{"compound": "CaSnO3", "space_group": "R-3", "method": "PBEsol", "atomic volume [A^3/atom]": 13.4, "measured": "volume 13.29 Å³/atom (diffraction)"}